2H-AlN, +1.5% shear deformation between [0001] and [1-100]
functional: PBE0
calculated smallest direct gap: 6.496 eV
lab value: unstrained AlN (P63mc): band gap 6.02 eV (298 K, direct)

cubic Sc3GaO (Pm-3m, no. 221)
functional: r2SCAN+rVV10
density of states within about 0.2 eV of the Fermi level: 0.580 states/eV per atom

tetragonal TaNbWMo (I4/mmm, no. 139), -1.5% (001) biaxial strain, out-of-plane dimension fixed
functional: HSE06 hybrid DFT
remark: without LO-TO splitting
top optical phonon: 270 cm-1

tetragonal AgZn2GaS4 (I-42m, no. 121)
functional: SevenNet-0 (machine-learned potential)
elastic constant C44: 32.18 GPa
Poisson's ratio (Hill average): 0.335
longitudinal speed of sound in a polycrystal: 4.713 km/s
transverse speed of sound in a polycrystal: 2.350 km/s
elastic Debye temperature: 283.7 K

tetragonal ScTiNi2 (P4/mmm, no. 123)
functional: DFT (PBEsol)
volume: 14.3 Å³/atom

dolomite-type SrMgC2O6
functional: MACE-MPA-0+D3(BJ) (machine-learned potential)
energy of formation: -2.39 eV/atom

tetragonal CuInTe2 (I-42d, no. 122)
functional: DFT (PBEsol)
energy of formation: -0.22 eV/atom
lab value: formation enthalpy -107.1 kJ/mol

orthorhombic Mo5Ru3 (Cmmm, no. 65), in the Ta5Ru3 lattice
functional: WC
density of states within about 0.2 eV of the Fermi level: 1.071 states/eV per atom

Ti2IrAl3 (R-3m)
functional: HSE06 hybrid DFT
volume: 15.3 Å³/atom

BaLa2Se3 (P-3m1)
functional: DFT (PBEsol)
energy of formation: -2.03 eV/atom

hexagonal CoB (P63/mmc, no. 194), in the IrB lattice
functional: r2SCAN meta-GGA
net moment: 0.00 μB/atom

orthorhombic Ba2SrO3 (Immm, no. 71), uniaxially strained by +3% along [010], zero transverse strain
functional: r2SCAN+D3(BJ)-ATM
calculated band gap: 2.81 eV

trigonal In2AlN3 (P-3m1, no. 164), +2.4% (0001) biaxial strain
functional: r2SCAN meta-GGA
energy relative to the unstrained cell: 17.92 meV/atom
mean in-plane stress, positive in tension: 10.57 GPa

CrWPt10 (I4/mmm)
functional: HSE06 hybrid DFT
remark: doubtful
energy of formation: -0.17 eV/atom

α-N (Pa-3, no. 205), pressure: 3 GPa
functional: vdW-DF-cx
remark: without LO-TO splitting
top optical phonon: 2280 cm-1
lab value: N2 (Pa-3) at ambient pressure: highest zone-centre phonon 2328 cm⁻¹ (Raman)

MgZnK2F6 (Fm-3m), on the lattice of MgZnTl2F6
functional: DFT (PBEsol)
remark: without LO-TO splitting
top optical phonon: 470 cm-1